Calculations on HgTe (P3221) (+2% biaxial strain in the (11-20) plane, other dimensions held) with DD-r2SCANH yield a computed band gap of 1.61 eV. In the lab, unstrained HgTe (F-43m) shows a band gap of 0 eV (a semimetal, at an unstated temperature).
With HSE06 hybrid DFT, we obtain for SiZr2 (I4/mcm) (+0.8% biaxial strain in the (001) plane) a computed band gap of 0.00 eV. In experiments on unstrained SiZr2 (tetragonal, I4/mcm), the band gap is 0 eV (metallic, no gap).
With r2SCAN meta-GGA, we obtain for wurtzite InSb (P63mc) (-1.5% biaxial strain in the (0001) plane) (remark: doubtful: the gap is so narrow that the bands may be crossed or inverted) a computed band gap of 0.10 eV. Measurements on unstrained InSb (sphalerite, F-43m) find a band gap of 0.18 eV (at Γ).
With HSE06 hybrid DFT, we obtain for YTi2TaO8 (I-4m2) (on the lattice of LaTi2TaO8) a computed band gap of 4.14 eV.
Calculations on O6SeSr3 (R-3) (on the lattice of Ba3SeO6) with r2SCAN0 yield a computed band gap of 4.74 eV.
Calculations on CoNi2Pd (R-3m) with PBEsol+DMFT yield a computed band gap of 0.00 eV.
With DD-RSH-CAM, we obtain for Ca3Se2Te (P-3m1) a computed band gap of 2.74 eV.
With SCAN, we obtain for Al2LaSi2 (I4/mmm) (on the lattice of LaGa2Al2) a computed band gap of 0.00 eV.
Calculations on GeO6SiSn (P312) with HSE06 hybrid DFT yield a computed band gap of 4.30 eV.
Calculations on InHfSb (P4/nmm) with DFT-LDA yield a computed band gap of 0.00 eV.
Calculations on IrOPY (P4/nmm) with HSE06 hybrid DFT yield a computed band gap of 0.00 eV.
Calculations on gray Se (-1.5% biaxial strain in the (10-10) plane) with vdW-DF2 yield a computed band gap of 0.85 eV. In experiments on unstrained Se (grey (trigonal), P3121), the band gap is 1.8 eV.